DFT results

Within r²SCAN+rVV10, ZrNi2Si2 (I4/mmm) (strained +4.5% in shear between [100] and [001]) is found to have a density of states within about 0.2 eV of the Fermi level of 0.545 states/eV per atom, an energy relative to the unstrained cell of 9.159 meV/atom and a shear stress of 4.837 GPa.
ZrTi2SnS8 (C2/m) (strained +4.5% in shear between [010] and [001]) was studied in GFN1-xTB (tight binding), where its density of states within about 0.4 eV of the Fermi level equals 0.507 states/eV per atom, its energy relative to the unstrained cell equals 1.847 meV/atom and its shear stress equals 0.641 GPa.
Within TM, Ga2SbP2As (Pmm2) (remark: doubtful: it includes the strain energy of another functional's geometry) is found to have a formation energy of 0.06 eV per atom.
Within RPA@r²SCAN, CsBH2F2 (P-4m2) (Pmm2-ordered, unlike-pair fraction 67%) is found to have a formation energy of -1.75 eV per atom.
Within r²SCAN+D3(BJ), CuAsS4 (C2/m) is found to have a density of states within about 0.2 eV of the Fermi level of 0.225 states/eV per atom.
Within PBEsol, CdHg3STe3 (Amm2) is found to have a lowest optical phonon at the zone centre (negative if imaginary) of 14.39 cm⁻¹.
Within SevenNet-0 (machine-learned potential), ScZrTaO6 (P42nm) (at 15 GPa) is found to have a volume of 11.7 Å³ per atom.
Within HSE06+D3, C3IN (P21/m) (remark: doubtful) is found to have a hole mass (harmonic mean over directions) of 1.917 m_e.
FeCo5Al4 (P4/mmm) was studied in PBEsol, where its net magnetic moment equals 0.52 μB per atom.
Within PET-OMat-S+D3(BJ) (machine-learned potential), Hg7S2Se2Te3 (R3m) is found to have a bulk modulus of 44 GPa.
LaIrGa2 (Cmcm) was studied in PBEsol, where its volume equals 20.4 Å³ per atom.
BaZnGe2O6 (R-3) (fixed SrZnGe2O6 cell) was studied in MACE-MPA-0 (machine-learned potential), where its shear modulus (Hill average) equals 45.01 GPa, its Young's modulus (Hill average) equals 122.3 GPa, its elastic constant C11 equals 257.5 GPa, its elastic constant C12 equals 112.6 GPa, its elastic constant C13 equals 82.73 GPa and its elastic constant C33 equals 229.3 GPa.
Within DD-RSH-CAM, CdZn3Te4 (I-42m) is found to have a computed smallest direct gap of 2.240 eV.
Within PBEsol, Co2Ti3O8 (C2/m) is found to have a net magnetic moment of 0.46 μB per atom.
Experiment gives unstrained La2IrIn8 (P4/mmm) a volume of 24.79 Å³/atom (293 K, diffraction). La2IrIn8 (P4/mmm) (-1% uniaxial strain along [110]) was studied in PET-MAD-S 1.6 (machine-learned potential), where its volume equals 24.8 Å³ per atom.
Within PBEsol, Ga6AlN3As4 (R3m) is found to have a density of states within about 0.4 eV of the Fermi level of 0.283 states/eV per atom.